Compound, Symmetry, System, Functional, Calculated energy gap [eV], observed
Y2O3, R-3c, "(0001) surface, 10.1 Å film", HSE06 hybrid DFT, 3.37, "bulk Y2O3 (cubic, Ia-3): band gap = 5.6 eV"
Si2N2O, Cmc21, -, HSE06 hybrid DFT, 6.71, -
TaMo, Pm-3m, "(110) surface, 18.1 Å film", DFT (PBE), 0.00, -
calcium acetylide(001) slab, "I4/mmm, No. 139", t_film = 9.5 Å, HSE06 hybrid DFT, 3.15, -
cubic STO, -, -, GW (G0W0@PBE), 3.27, band gap = 3.3 eV (perovskite)
Sc2AlGaO6, R3, -, PBEsol0, 6.88, -
brookite TiO2, Pbca, "(010) surface, 4.6 Å film", DFT (PBEsol), 3.35, "bulk TiO2 (brookite, Pbca): band gap = 3.0 eV"
magnesia(110) slab, -, t_film = 10.4 Å, HSE06@PBE, 3.68, "bulk MgO (magnesia, Fm-3m): band gap = 7.8 eV"
corundum-type rhodium sesquioxide(0001) slab, -, t_film = 7.0 Å, r2SCAN meta-GGA, 0.53, "bulk Rh2O3 (Rh2O3-I, corundum, R-3c): optical gap = 1.22 eV (indirect, weak transition near 830 nm, reflectance)"
Bi2InSbTe6, "Cm, No. 8", -, r²SCAN+D3(BJ), 0.48, -
Cs2SnI6, Fm-3m, "(111) surface, 7.0 Å film", DFT (PBE), 0.71, -
Ta2NbMoC3, "Pm, No. 6", -, DFT (PBEsol), 0.00, -
AuAg, -, "thin (11-20)-oriented layer, ~9 Å slab cut parallel to {110} of the cubic parent structure, with Pd occupying the outermost Ag sites", WC, 0.00, -
MoSeTe, Pmma, -, PBE+D3(BJ), 0.62, -
antimony sulfide, "R-3m, No. 166", -, HSE06@PBE, 0.56, "Sb2S3 (orthorhombic, Pnma): band gap = 1.7 eV (300 K)"
table salt(110) slab, -, t_film = 21.8 Å, DFT (PBEsol), 4.39, "bulk NaCl (rocksalt, Fm-3m): band gap = 8.4 eV (80 K, direct, Γ15(3/2)-Γ1 interband threshold, optical absorption)"
KInS2, "R-3m, No. 166", -, DFT-LDA, 1.66, -
zinc-blende SiGe(110) slab, -, H-capped slab of thickness 9.9 Å, r2SCAN meta-GGA, 1.35, "Si0.5Ge0.5 (alloy, amorphous): optical gap = 1.43 eV (film, hydrogenated a-Si,Ge:H, about 50 at.% Ge, magnetron sputtered, Tauc plot)"
Hf2VSe6, "C2/m, No. 12", "nanosheet, 2 ML", PBE+D3(BJ), 0.00, -
2H-GaCuO2(10-10) slab, -, t_film = 7.9 Å, HSE06+D3(BJ), 1.86, bulk GaCuO2 (delafossite): optical gap = 3.6 eV (direct absorption edge)
germanium monoselenide, -, nanosheet, r2SCAN meta-GGA, 0.99, -
PtPdZn2(110) slab, "Pmmm, No. 47", t_film = 8.7 Å, DFT (PBE), 0.00, -
Al3GaH12, "R-3m, No. 166", -, HSE06@PBE, 3.08, -
PbTiCl3I3, "P3, No. 143", "nanosheet, layer number N = 1", DFT (PBE), 1.19, -
SnSSe, "P3m1, No. 156", -, PBE+D3(BJ), 0.61, "SnSSe (alloy, P-3m1): band gap = 1.59 eV (nanostructure, diffuse reflectance)"
sodium tantalum oxide, "R3c, No. 161", -, WC, 2.69, "NaTaO3 (perovskite, Pnma): band gap = 4.0 eV (approximate)"
orthorhombic palladium disulfide, -, "nanosheet, layer number N = 1", DFT-LDA, 1.10, bulk PdS2 (Pbca): band gap = 0.7 eV
TaNbN2(11-20) slab, "P-6m2, No. 187", t_film = 5.8 Å, r2SCAN meta-GGA, 0.00, -
BaLi2GeS4(100) slab, "I-42m, No. 121", t_film = 6.7 Å, r²SCAN+D3(BJ), 3.14, bulk BaLi2GeS4 (I-42m): band gap = 3.66 eV (powder)
MgZnGeO4, "Imma, No. 74", -, DFT (PBEsol), 1.96, -
CsCl-type potassium chloride(110) slab, -, t_film = 10.6 Å, PBE0@PBE, 6.25, "bulk KCl (phase not stated): band gap = 8.5 eV (approximate, exciton absorption not clearly separated, optical absorption)"
B2NP, R3m, "(11-20) surface, 5.8 Å film", HSE06 hybrid DFT, 2.03, -